{"compound": "Fe3RhN", "space_group": "Pm-3m", "method": "PET-OMat-S (machine-learned potential)", "atomic volume [A^3/atom]": 11}
{"compound": "In2AlP3", "space_group": "P3m1", "system": "(11-20)-plane biaxial strain: +2%, cell clamped out of plane", "method": "GW (G₀W₀@PBE)", "calculated E_g^dir [eV]": 1.312}
{"compound": "L12 Fe3Pt", "space_group": "Pm-3m", "method": "BLYP", "remark": "doubtful: it includes the strain energy of another functional's geometry", "formation energy [eV/atom]": 0.0}
{"compound": "cubic GeSe", "method": "r2SCAN", "atomic volume [A^3/atom]": 22, "observed": "GeSe (Pnma): volume = 22.91 Å³/atom (diffraction)"}
{"compound": "CuInF4", "space_group": "C2/m", "system": "biaxially strained by -0.8% in the (001) plane", "method": "PBE+D3(BJ)", "remark": "doubtful", "frequency of the lowest Γ-point optical mode (negative values denote imaginary frequencies) [cm⁻¹]": -45.48}
{"compound": "KFe2Sb2", "space_group": "I4/mmm", "system": "in the unit cell of KFe2As2", "method": "PBE", "magnetization M [μB per atom]": 0.6}
{"compound": "In2ScGaO6", "space_group": "R3", "system": "-1.6% [11-20] uniaxial strain", "method": "PBE", "strain averaged over the two transverse directions [%]": 0.559}
{"compound": "Hf2NbMoC4", "space_group": "R3m", "method": "MS2", "remark": "doubtful: it includes the strain energy of another functional's geometry", "formation energy [eV/atom]": -0.6}
{"compound": "AlB4N4P", "space_group": "Cm", "method": "LDA", "atomic volume [A^3/atom]": 11}
{"compound": "Mn3InC", "space_group": "Pm-3m", "method": "PBEsol", "magnetization M [μB per atom]": 0.9}
{"compound": "rocksalt NdS", "system": "-1.2% [001] uniaxial strain", "method": "CHGNet 0.3.0 (machine-learned potential)", "E(ε) − E(0) [meV atom⁻¹]": 1.421, "applied uniaxial stress (σ > 0 for tension) [GPa]": -1.591}
{"compound": "AlGa3N4", "space_group": "Pm", "method": "GFN1-xTB (tight binding)", "atomic volume [A^3/atom]": 13}
{"compound": "BiAuH2F2", "space_group": "R3m", "method": "PBE+D3(BJ)", "lattice parameter a [Å]": 3.491, "lattice parameter c [Å]": 26.01, "avg. NN distance at the Bi site (7 neighbors) [Å]": 2.256}
{"compound": "KCo4Ge2", "space_group": "I4/mcm", "method": "PBE", "atomic volume [A^3/atom]": 15}
{"compound": "NbMoSe4", "space_group": "P-6m2", "method": "r²SCAN+rVV10", "calculated band gap [eV]": 0.0}
{"compound": "TiTa", "space_group": "Cmmm", "system": "+1.2% [100] uniaxial strain", "method": "PBE", "atomic volume [A^3/atom]": 18}
{"compound": "Zr2PtNiSi4", "space_group": "Pm", "method": "LDA", "D_calc [g/cc]": 7.292, "average nearest-neighbour interatomic distance [Å]": 2.415, "lattice parameter a [Å]": 5.467, "unit-cell parameter b [Å]": 3.672, "lattice parameter c [Å]": 6.223, "∠(a, c) of the conventional cell [degrees]": 90.05}
{"compound": "Rh2O3(II)-type Al2O3", "method": "r2SCAN", "atomic volume [A^3/atom]": 8, "observed": "Al2O3 (R-3c): volume = 8.50 Å³/atom (diffraction)"}
{"compound": "Fe3Co2Ni", "space_group": "P-3m1", "system": "biaxially strained by +1.5% in the (0001) plane", "method": "PBEsol", "electronic DOS in a window of about ±0.2 eV centered on the Fermi energy [states/eV per atom]": 1.235, "spin polarization P close to the Fermi level [%]": -75.53, "largest single-site spin moment (m_max) [Bohr magnetons]": 2.714, "mean in-plane stress σ_∥ (positive = tensile) [GPa]": 6.070}
{"compound": "L10 FePd", "space_group": "P4/mmm", "system": "at 5 GPa", "method": "PBE", "electronic DOS in a window of about ±0.2 eV centered on the Fermi energy [states/eV per atom]": 0.661, "average Fermi velocity [10⁵ m/s]": 4.623, "spin polarization P close to the Fermi level [%]": -58.20, "largest single-site spin moment (m_max) [Bohr magnetons]": 2.993, "observed": "FePd (P4/mmm) at ambient pressure: ordered moment = 3.01 μB (for Fe, extrapolated from room temperature to 0 K, by neutron diffraction)"}
{"compound": "AlBN2", "space_group": "Pmmn", "method": "HSEsol", "calculated E_g^dir [eV]": 4.974}
{"compound": "YSi2TaO8", "space_group": "I-4m2", "method": "SevenNet-l3i5 (machine-learned potential)", "elastic constant C44 [GPa]": 83.25, "ν_VRH": 0.310, "polycrystalline P-wave velocity [km/s]": 7.664, "aggregate shear-wave velocity V_S [km/s]": 4.018, "elastic Debye temperature θ_D [K]": 595.9}
{"compound": "Ga2Al3BN6", "space_group": "P3m1", "method": "HSE06", "calculated band gap [eV]": 4.0}
{"compound": "MgCo2Zn7O10", "space_group": "P3m1", "method": "PBE+U", "largest single-site spin moment (m_max) [Bohr magnetons]": 2.700}